At the DFT-LDA level, a LiNbS3(11-20) slab (R3c) (6.3 Å film) shows a computed band gap of 1.04 eV. Measurements on CaCuP (hexagonal, planar Cu-P sheets, P63/mmc) find an optical gap of 2.5 eV (film, optical transmission and reflection). According to r2SCAN meta-GGA, the (11-20) surface of CaCuP (P63/mmc) (6.0 Å film) has a computed band gap of 0.78 eV. At the HSE06@PBE level, a (001)-oriented film of MgS (about 10 Å thick, with Cd for the outermost Mg) shows a computed band gap of 1.16 eV. At the HSE06@PBE level, a Ga3P2As(010) slab (Imm2) (17.8 Å film) shows a computed band gap of 1.65 eV. Experimentally, bulk CoTa2O6 (trirutile, P42/mnm) has a band gap of 3.22 eV (powder, UV-Vis diffuse reflectance). According to HSE06 hybrid DFT, a CoTa2O6(001) slab (P42/mnm) (9.0 Å film) has a computed band gap of 3.51 eV. As measured, bulk GaP (cubic, F-43m) has a band gap of 2.26 eV (300 K). According to HSE06@PBE, the (110) surface of zinc-blende GaP (F-43m) (9.7 Å film) has a computed band gap of 1.68 eV. In experiments on CdTe (P63mc), the band gap is 1.47 eV (film, UV-Vis absorption). According to HSE06@PBE, a hexagonal CdTe(10-10) slab (11.9 Å film) has a computed band gap of 1.96 eV. According to DFT-LDA, a 2D form of W2Mo2Se7Te (Pm) (1 layer) has a computed band gap of 1.46 eV. In the lab, bulk HfSiO4 (amorphous) shows a band gap of 6.0 eV. At the HSE06@PBE level, a HfSiO4(110) slab (I41/amd) (7.0 Å film) shows a computed band gap of 5.93 eV. According to PBE0@PBE, a Zn3S2Se(100) slab (Imm2) (5.8 Å film) has a computed band gap of 4.07 eV. At the PBE+D3 level, K2PbO3 (Cmcm) shows a computed band gap of 1.30 eV. As measured, ZnTe (F-43m) has a band gap of 2.39 eV (2 K). At the HSE06 hybrid DFT level, ZnTe (F-43m) shows a computed band gap of 2.05 eV. Measurements on bulk BP (adamantine, F-43m) find a band gap of 2.0 eV (300 K). According to HSEsol, the (11-20) surface of wurtzite BP (P63mc) (7.9 Å film) has a computed band gap of 1.82 eV. At the GGA-PBEsol level, a NbMo2(100) slab (Fmmm) (6.4 Å film) shows a computed band gap of 0.00 eV. According to PW91, TiMoSi4 (F222) has a computed band gap of 0.00 eV. At the DFT-LDA level, a sheet of CuCrTe2 (P-4m2) (3 layers) shows a computed band gap of 0.00 eV.